Simulation summary

crystal; symmetry; system; expt.; theory; result
cadmium fluoride; -; two-dimensional (2D) nanosheet; -; DFT (PBE); average electron effective mass 0.56 m₀
Pt₄Ge₃; C2/m, monoclinic; -; -; DFT (PBE); "density 13.45 g/cm^3; mean nearest-neighbor separation 2.454 angstrom; length of lattice vector a 11.49 angstrom; lattice constant b 3.776 angstrom; cell parameter along the c axis 5.753 angstrom; angle between the a and c axes of the conventional cell 98.99 degrees"
fluorite hafnium oxide; -; -; volume = 11.15 Å³/atom (diffraction); SevenNet-0 (machine-learned potential); V/N 11 Å^3/atom
CaAu₂Si₂; I4/mmm, tetragonal; pressurized to 6 GPa; -; PW91; electronic DOS in a window of about ±0.2 eV centered on the Fermi energy 0.255 states/eV per atom
Lu₂Mn₂O₅; Pbam, orthorhombic; -; -; PBE+U; maximum local spin moment 4.540 μ_B
Ag₂InGaTe₄; Fmm2, orthorhombic; -; -; DFT-LDA; bulk modulus 52 GPa
GeSi3C3Sn; Cm; +1% biaxial strain in the (100) plane; -; DFT (PBE); calculated E_g 0.0 eV
Cs2ZnS2; Ibam; -; -; DFT-LDA; "density 4.440 g/cm^3; mean nearest-neighbor separation 2.768 angstrom; length of lattice vector a 7.002 angstrom; lattice constant b 13.54 angstrom; cell parameter along the c axis 6.237 angstrom; ⟨d_NN⟩ (Zn site, 4-fold coordination) 2.351 angstrom"
ZrHf2SiO8; P2; -; -; DFT (PBE); E_f -3.2 eV/atom
Zn2GeO3; P3m1; -; -; r2SCAN+rVV10; m_h* (harmonic average over directions) 1.857 m₀
SiSn; P6₃mc, hexagonal; (0001) in-plane biaxial strain of -0.5%; -; HSE06 hybrid DFT; calculated smallest valence-to-conduction band gap at the same k-point 0.788 eV
cubic antiperovskite La₃AlN; -; -; -; DFT (PBE); bulk modulus 67 GPa